First-principles data

Within DFT (r2SCAN), the $\mathrm{Ge_{Al}}$ defect (5-fold site) in La$_2$Zn$_5$Al$_3$ in C222, no. 21 (1 in 9) is found to have a DOS within ~0.4 eV of E$_F$ of 0.385 states/eV per atom.

Within SCAN+rVV10, PtAl4Si in P4/mmm is found to have a DOS within ~0.4 eV of E$_F$ of 0.281 states/eV per atom.

Within MS-B86bl, Ti$_3$TaIn$_2$ in P4/mmm, no. 123 is found to have a DOS within ~0.4 eV of E$_F$ of 0.841 states/eV per atom.

The $\mathrm{V_{Se}}^{0}$ defect (site 4 of 6) in TaWMoSe$_6$ in Cm, no. 8 (27-atom cell) was studied in rVV10, where its DOS within ~0.4 eV of E$_F$ equals 0.495 states/eV per atom.

The $\mathrm{Ca_{Ta}}$ defect in AlB2-type tantalum diboride (1 in 24) was studied in DFT-PBEsol, where its DOS within ~0.4 eV of E$_F$ equals 0.289 states/eV per atom.

Ca$_5$InGa$_2$ in Fmmm, no. 69 was studied in DFT-PBEsol, where its DOS within ~0.4 eV of E$_F$ equals 0.846 states/eV per atom.

Within vdW-DF, the $\mathrm{C_{i}}^{0}$ defect in Y$_6$Rh$_5$Ga in C2/m, no. 12 (24-atom cell) is found to have a DOS within ~0.4 eV of E$_F$ of 0.524 states/eV per atom.

Ba$_4$Cu$_3$ in C2/m, no. 12 was studied in r²SCAN+SOC, where its DOS within ~0.4 eV of E$_F$ equals 0.826 states/eV per atom.

The $\mathrm{Zr_{Y}}$ defect (site 1 of 2) in Y$_3$C in Immm, no. 71 (1 in 27) was studied in hybrid DFT (HSE06), where its DOS within ~0.4 eV of E$_F$ equals 0.790 states/eV per atom.

The $\mathrm{Sb_{Sn}}$ defect (site 4 of 4) in Sn$_4$S$_6$SeTe in P3m1, no. 156 (1 in 16) was studied in OFR2, where its DOS within ~0.4 eV of E$_F$ equals 0.157 states/eV per atom.

The $\mathrm{V_{Mo}}^{0}$ defect (site 1 of 6) in TiNbMo$_{14}$ in Cmmm, no. 65 (32-atom cell) was studied in DFT (r2SCAN), where its DOS within ~0.4 eV of E$_F$ equals 0.653 states/eV per atom.

Nb$_9$Pd$_{25}$Ge$_2$ in C2, no. 5 (far pair) was studied in DFT (r2SCAN), where its DOS within ~0.4 eV of E$_F$ equals 0.572 states/eV per atom and its binding energy E$_b$ of the defect pair (negative for attraction) equals 0.921 eV.

Within DFT-PBEsol, Nb$_2$Se in C2/m, no. 12 is found to have a DOS within ~0.4 eV of E$_F$ of 0.603 states/eV per atom.

The $\mathrm{Se_{i}}^{0}$ defect in PdTeSe in P2$_1$/m, no. 11 (48-atom cell) was studied in HSE03, where its DOS within ~0.4 eV of E$_F$ equals 0.408 states/eV per atom.

Within r²SCAN+rVV10, Co$_2$CdSi in Cmmm, no. 65 is found to have a DOS within ~0.4 eV of E$_F$ of 0.571 states/eV per atom.

Within DFT (r2SCAN), triclinic CuWO4 in P-1 (remark: not the ground state) is found to have a DOS within ~0.4 eV of E$_F$ of 0.030 states/eV per atom, a spin polarisation in the vicinity of the Fermi level of -59.00 % and a largest on-site spin moment of 0.705 Bohr magnetons. Experimentally, it has an ordered moment of 0.67 μB (triclinic cuproscheelite, for Cu).

Within DFT (LDA), the $\mathrm{Si_{Ga}}$ defect in PdGaO$_2$ in P6$_3$/mmc, no. 194 (25% Si) is found to have a DOS within ~0.4 eV of E$_F$ of 0.295 states/eV per atom.

The $\mathrm{Sn_{V}}$ defect in WV$_2$O$_6$ in P4$_2$/mnm, no. 136 (1 in 8) was studied in DFT (r2SCAN), where its DOS within ~0.4 eV of E$_F$ equals 0.286 states/eV per atom, its spin polarisation in the vicinity of the Fermi level equals 96.51 %, its net spin magnetic moment per cell equals 15 Bohr magnetons and its largest on-site spin moment equals 1.669 Bohr magnetons.

Within DFT (r2SCAN), Pt$_2$PdF$_9$ in P321, no. 150 (remark: doubtful: a missing or small moment may come from starting with too little spin, or none) is found to have a DOS within ~0.4 eV of E$_F$ of 0.438 states/eV per atom.

Within DFT-PBEsol, Sn substituting for Mg in MgAu3Cu in C2/c (1 in 6) is found to have a DOS within ~0.4 eV of E$_F$ of 0.286 states/eV per atom.

Within hybrid DFT (HSE06), the $\mathrm{V_{La}}^{0}$ defect in La$_2$Rh$_3$AuGa$_4$ in P$\bar{4}$m2, no. 115 (30-atom cell) is found to have a DOS within ~0.4 eV of E$_F$ of 0.537 states/eV per atom.

The $\mathrm{Sr_{La}}$ defect in LaYIn$_6$ in P4/mmm, no. 123 (1 in 4) was studied in DFT-PBEsol, where its DOS within ~0.4 eV of E$_F$ equals 0.461 states/eV per atom.

A neutral Li interstitial in ZrW2MoS8 in Cm (24-atom cell) was studied in HSE06+D3(BJ) (remark: doubtful: the cells may differ in a second way, such as a distortion that only some of them made, so their differences needn't come from the stated change), where its DOS within ~0.4 eV of E$_F$ equals 0.116 states/eV per atom.

Within HSEsol, the $\mathrm{V_{Cu}}^{0}$ defect (site 1 of 2) in PtCu$_6$Zn in P4/mmm, no. 123 (32-atom cell) is found to have a DOS within ~0.4 eV of E$_F$ of 0.206 states/eV per atom.

Within DFT-PBEsol, the $\mathrm{Sc_{Zr}}$ defect in YZr$_3$N$_4$ in Pm$\bar{3}$m, no. 221 (1 in 12) is found to have a DOS within ~0.4 eV of E$_F$ of 0.281 states/eV per atom.

Within HSE03, Zr$_5$Pb$_3$O in P6$_3$/mcm, no. 193 is found to have a DOS within ~0.4 eV of E$_F$ of 0.469 states/eV per atom.

Within HSE03, the $\mathrm{N_{O}}$ defect (site 3 of 3) in WTi$_3$O$_8$ in C2, no. 5 (1 in 24) (remark: doubtful: the cells may be in different spin or electronic states, so their differences needn't come from the stated change) is found to have a DOS within ~0.4 eV of E$_F$ of 0.150 states/eV per atom, a spin polarisation in the vicinity of the Fermi level of 39.06 %, a net spin magnetic moment per cell of 3.777 Bohr magnetons and a largest on-site spin moment of 0.663 Bohr magnetons.

Within DFT (LDA), MnSnSb$_2$O$_8$ in Cmmm, no. 65 (remark: not the ground state) is found to have a DOS within ~0.4 eV of E$_F$ of 0.171 states/eV per atom, a spin polarisation in the vicinity of the Fermi level of 78.03 % and a largest on-site spin moment of 4.492 Bohr magnetons.

Within hybrid DFT (HSE06), Ca$_4$InSnGe$_4$ in P4/m, no. 83 is found to have a DOS within ~0.4 eV of E$_F$ of 0.311 states/eV per atom.

Nb$_7$C$_3$N$_4$ in P$\bar{6}$m2, no. 187 was studied in DFT (LDA), where its DOS within ~0.4 eV of E$_F$ equals 0.468 states/eV per atom.

The $\mathrm{Cu_{Ni}}$ defect (site 1 of 5) in Fe$_3$CoNi$_{12}$ in P4/mmm, no. 123 (8.33% Cu) was studied in DFT (LDA), where its DOS within ~0.4 eV of E$_F$ equals 1.153 states/eV per atom, its spin polarisation in the vicinity of the Fermi level equals -64.34 %, its net spin magnetic moment per cell equals 16.57 Bohr magnetons and its largest on-site spin moment equals 2.739 Bohr magnetons.

Within DFT-PBEsol, the $\mathrm{Fe_{Mn}}^{0}$ defect in Ti$_2$MnFe in Fm$\bar{3}$m, no. 225 (32-atom cell) is found to have a DOS within ~0.4 eV of E$_F$ of 0.778 states/eV per atom, a spin polarisation in the vicinity of the Fermi level of -19.59 %, a net spin magnetic moment per cell of 2.619 Bohr magnetons and a largest on-site spin moment of 0.348 Bohr magnetons.